{"compound": "PrAuSn", "space_group": "P6₃mc, hexagonal", "method": "r2SCAN meta-GGA", "remark": "doubtful: the run may have ended in a false, metastable or unconverged electronic or spin state", "net moment [μB/atom]": 0.75}
{"compound": "Gd₃ZrO", "space_group": "P4̄m2, tetragonal", "system": "uniaxially strained by -3% along [001]", "method": "DFT (PBEsol)", "net moment [μB/atom]": 0.00}
{"compound": "PrCrO₃", "space_group": "R3̄c, rhombohedral", "method": "HSE06 hybrid DFT", "net moment [μB/atom]": 1.00}
{"compound": "Co₂NiAl", "space_group": "P4/mmm, tetragonal", "system": "uniaxially strained by -1% along [110]", "method": "mBEEF", "net moment [μB/atom]": 0.75}
{"compound": "MgNiO2", "space_group": "Pmmm", "system": "-3% uniaxial strain along [001]", "method": "AM05", "net moment [μB/atom]": 0.00}
{"compound": "NiSnO₃", "space_group": "R3̄, rhombohedral", "method": "r2SCAN meta-GGA", "net moment [μB/atom]": 0.40}
{"compound": "Fe2CrCSn", "space_group": "P4/mmm", "system": "-1.5% uniaxial strain along [001]", "method": "DFT (PBEsol)", "net moment [μB/atom]": 0.62}
{"compound": "Ba₃NiO₄", "space_group": "R3̄c, rhombohedral", "system": "uniaxially strained by +1.2% along [112̄0]", "method": "r2SCAN meta-GGA", "net moment [μB/atom]": 0.25}
{"compound": "Cr₄PtGaS₈", "space_group": "F4̄3m, cubic", "method": "HSE06 hybrid DFT", "remark": "doubtful: the run may have ended in a false, metastable or unconverged electronic or spin state", "net moment [μB/atom]": 0.93}
{"compound": "VInPF₆", "space_group": "P3, trigonal", "method": "mBJ", "net moment [μB/atom]": 0.33}
{"compound": "CrPb₂", "space_group": "P6₂22, hexagonal", "method": "DFT-LDA", "remark": "not the ground state", "net moment [μB/atom]": 1.40}
{"compound": "Eu₄Sb₂O", "space_group": "I4/mmm, tetragonal", "method": "PBEsol+SOC", "net moment [μB/atom]": 3.97}
{"compound": "ErPtP", "space_group": "F4̄3m, cubic", "method": "r2SCAN meta-GGA", "remark": "doubtful: the run may have ended in a false, metastable or unconverged electronic or spin state", "net moment [μB/atom]": 0.97}
{"compound": "NaVCl₃", "space_group": "P6₃/mmc, hexagonal", "method": "mBEEF", "remark": "not the ground state", "net moment [μB/atom]": 0.60}
{"compound": "Au₃Mn₂", "space_group": "I4/mmm, tetragonal", "method": "HSE12", "remark": "not the ground state", "net moment [μB/atom]": 1.81}
{"compound": "SmIr₂Sn₂", "space_group": "I4/mmm, tetragonal", "method": "HSE06 hybrid DFT", "net moment [μB/atom]": 1.21}
{"compound": "Fe3CoNi2Ge2", "space_group": "Fmmm", "method": "DFT (PBEsol)", "net moment [μB/atom]": 0.93}
{"compound": "YTiF6", "space_group": "Fm-3m", "method": "LDA (VWN)", "net moment [μB/atom]": 0.12}
{"compound": "TiO3", "space_group": "P6322", "system": "on the lattice of IrO3", "method": "HSE06 hybrid DFT", "net moment [μB/atom]": 0.50}
{"compound": "CoCu2", "space_group": "P-3m1", "method": "OFR2", "net moment [μB/atom]": 0.52}
{"compound": "Sc₂RuCo₃", "space_group": "R3̄m, rhombohedral", "method": "HISS", "net moment [μB/atom]": 0.95}
{"compound": "TaNiCo₄", "space_group": "F4̄3m, cubic", "method": "PBEsol+SOC", "net moment [μB/atom]": 0.69}
{"compound": "D03 Fe₃Si", "system": "uniaxially strained by -3.6% along [110]", "experiment": "unstrained Fe3Si (Fm-3m): saturation moment per atom 1.2 μB (saturation magnetization)", "method": "rMS-RPBEl", "net moment [μB/atom]": 1.32}
{"compound": "CoPtH6", "space_group": "R-3", "method": "mBEEF", "net moment [μB/atom]": 0.12}